crystal; symmetry; case; method; volume per atom [Å3/atom]; measured
LaIr₃Pb₂; P6/mmm; -; PBEsol; 21; -
BiTaTe₄; P6̄m2; uniaxially strained by -0.75% along [112̄0]; rev-vdW-DF2; 30; -
GeSi₁₃; R3m; +1.2% (0001) biaxial strain; Tersoff (force field); 21; -
CdPtH₆; R3̄m; -; PBE+D3(BJ); 11; -
GeSi₅N₈; Pm; -; PET-OMat-S+D3(BJ) (machine-learned potential); 11; -
theta-dinickel silicide; -; -; GFN1-xTB (tight binding); 13; volume 10.51 Å³/atom (diffraction)
21R-carborundum; -; +1.5% (112̄0) biaxial strain; EDIP (force field); 11; unstrained SiC (P3m1): volume 10.34 Å³/atom (diffraction)
α-trisilicon tetranitride; P31c; uniaxially strained by +1% along [11̄00]; MACE-MPA-0+D3(BJ) (machine-learned potential); 11; unstrained Si3N4 (P31c): volume 10.49 Å³/atom (diffraction)
TiO2(B); C2/m; at 4 GPa; GFN1-xTB (tight binding); 10; TiO2 (P42/mnm) at ambient pressure: volume 10.40 Å³/atom (diffraction)
Co₃Sn₂Se₂; R3̄m; -; PBEsol; 16; -
W₂Mo₃; Fmmm; -; EAM (force field); 16; -
WMo₃Se₈; P6̄m2; uniaxially strained by +0.5% along [11̄00]; GFN1-xTB (tight binding); 20; -
rhombohedral barium titanium oxide; -; -1% (0001) biaxial strain; AM05; 13; unstrained BaTiO3 (R3m): volume 12.83 Å³/atom (diffraction)
In₂Ga₂SbBi₃; Pm; -1.2% (001) biaxial strain; PBEsol; 27; -
TiWO5; Amm2; -1.2% biaxial strain in the (001) plane; PBE; 13; -
bcc Fe; Im-3m; -; PET-OMat-S (machine-learned potential); 11; volume 11.64 Å³/atom (10 K, diffraction)
BaSrMgWO₆; F4̄3m; -; PBE; 13; -
wurtzite magnesia; P6₃mc; -; PBE+D3(BJ); 12; MgO (Fm-3m): volume 9.34 Å³/atom (diffraction)
ZnHgI4; P-4m2; -2.4% uniaxial strain along [100]; PBE+D3(BJ); 37; -
Co₂PdSi₆; Immm; -; LDA; 13; -
Hf₃TiO₈; I4̄2m; P = 12 GPa; PBEsol; 10; -
wurtzite AlAs; P63mc; +3% biaxial strain in the (0001) plane; PBE+D2; 24; unstrained AlAs (F-43m): volume 22.67 Å³/atom (diffraction)
BaSrIrO₄; I4mm; -1.2% (001) biaxial strain; MACE-MPA-0 (machine-learned potential); 15; -
WMoB4; P63mc; -; MACE-MPA-0 (machine-learned potential); 9; -